DFT results

crystal, symmetry, case, functional, remark, result, observed
(11-20)-oriented hexagonal ordered AlP0.5As0.5 surface, P-6m2, thickness t = 7.3 Å, HSE06, -, calculated band gap 0.00 eV, -
tetragonal Ti3Ni, P4/mmm, -, r2SCAN, -, volume 15.1 Å³/atom, -
Cd3HgSe4, Pm, "Au substituting for Cd (site 1 of 3), 1 in 12", PBEsol, doubtful, net spin moment of the cell 0.146 μB; largest spin moment on one atom 0.030 μB, -
rhombohedral silver indium selenide, R-3m, "Ni substituting for Ag, 1-in-7 replacement", PBEsol, -, substitution energy 0.42 eV, -
Ga2Te5, I4/m, -, HSE06, -, lattice constant a 8.124 Å; lattice constant c 6.921 Å, "a = 7.913, c = 6.848 Å (X-ray diffraction)"
MgYSc4, P4/mmm, "La substituting for Y, 1 in 4", MACE-MPA-0 (machine-learned potential), -, substitution energy 0.07 eV, -
(001)-oriented tetragonal ordered Zr0.6Ti0.4N surface, I4/mmm, thickness t = 11.1 Å, r2SCAN+D3(BJ)-ATM, -, work function 1.95 eV, -
triclinic ordered GeTe0.75S0.25Se, P1, -, r2SCAN+D3(BJ), -, hole mass (harmonic mean over directions) 1.282 m_e, -
Ba2F2BrI, P4mm, "neutral F interstitial, 24-atom cell, from the pure elements", PBEsol, -, defect formation energy -1.24 eV, -
CaRuBN, P4/nmm, -, r2SCAN, -, density of states within about 0.4 eV of the Fermi level 0.476 states/eV per atom, -
cubic HfWCr4, F-43m, "neutral Cr-site vacancy, 24-atom supercell, referenced to the pure elements", PBEsol, -, defect formation energy 2.71 eV, -
BaMg2Si2, I4/mmm, "(100) surface, 13.8 Å film", HSE06, -, work function 3.15 eV, -
orthorhombic Mg2RhCoSb2, Ibam, -, r2SCAN, -, density of states within about 0.4 eV of the Fermi level 0.450 states/eV per atom; spin polarisation near the Fermi level 4.54 %; largest spin moment on one atom 1.232 μB, -
hexagonal Ba2AgAuAs2, P-6m2, -, PBEsol, -, energy of formation -0.88 eV/atom, -
α-tin, Fd-3m, "Rh on a lattice site, 1-in-32 replacement", r2SCAN+D3(BJ), -, substitution energy 1.08 eV, -
(101)-oriented tetragonal ordered Ta0.8Nb0.2Mo surface, P4/mmm, thickness t = 9.4 Å, r2SCAN, -, surface energy 3.36 J/m2, -
tetragonal Ca2Ag4Zn3Al, P-4m2, "neutral Ag-site vacancy (site 2 of 3), supercell of 30 atoms", HSE06, doubtful, density of states within about 0.4 eV of the Fermi level 0.348 states/eV per atom, -
Ca2InBi5, I4/mmm, "neutral In-on-Bi antisite (next to 8 Bi and 4 Ca), 32-atom cell", HSE06, -, density of states within about 0.4 eV of the Fermi level 0.418 states/eV per atom, -
RuO2, P42/mnm, "Mn substituting for Ru, 1 in 8", HSEsol, -, spin polarisation near the Fermi level 22.87 %; largest spin moment on one atom 2.747 μB, -
Ti3CN2, P4/nmm, "(001) surface, 12.7 Å film", HSE06, -, density of states within about 0.2 eV of the Fermi level 0.279 states/eV per atom, -
monoclinic Ba2CuSi2O7, C2/c, "neutral Ba-site vacancy, supercell of 24 atoms", PBEsol, -, net spin moment of the cell 0.000 μB; largest spin moment on one atom 0.000 μB, -
Cs2AgAuCl6, I4/mmm, -, r2SCAN, -, calculated widest gap near the Fermi level 1.926 eV, -
Eu2RuH6, Fm-3m, "(110) surface, 7.8 Å film", HSE06, -, net moment 1.56 μB/atom, -
hexagonal VAu3, P63/mmc, -, PBEsol, not the ground state, density of states within about 0.2 eV of the Fermi level 1.072 states/eV per atom; spin polarisation near the Fermi level 51.98 %; largest spin moment on one atom 2.089 μB, -
hexagonal Pt3Ni, P-6m2, "neutral Pt-site vacancy (next to 3 Ni and 9 Pt), supercell of 36 atoms", HSE06, doubtful, net spin moment of the cell 16.11 μB, -
VW8Mo4, R-3m, "(0001) surface, 11.7 Å film", HSE06, -, density of states within about 0.2 eV of the Fermi level 0.515 states/eV per atom, -
monoclinic ordered HgSi0.5Ge0.5S, Pc, -, PBEsol, -, mean distance from Ge to its 3 nearest neighbours 2.479 Å; mean distance from Si to its 3 nearest neighbours 2.319 Å, -
tetragonal Fe4Pt2Pd, I4mm, -, SevenNet-l3i5 (machine-learned potential), -, volume 12.3 Å³/atom, -
In4Ga3P3As4, Cm, "neutral P-on-Ga antisite (site 1 of 3), 42-atom cell, from the pure elements", WC, doubtful: it includes the strain energy of another functional's geometry, defect formation energy 2.18 eV, -
orthorhombic Y7Au2Te2, Imm2, "Al substituting for Au, 1-in-6 replacement", r2SCAN, -, substitution energy 1.19 eV, -
InGa5Te3Se3, Cm, "sheet, 2 layers", HSE06+D3, -, calculated smallest direct gap 2.188 eV, -
(110)-oriented Heusler ScPt2In surface, -, thickness t = 6.9 Å, vdW-DF3-opt1, doubtful, density of states within about 0.2 eV of the Fermi level 0.572 states/eV per atom, -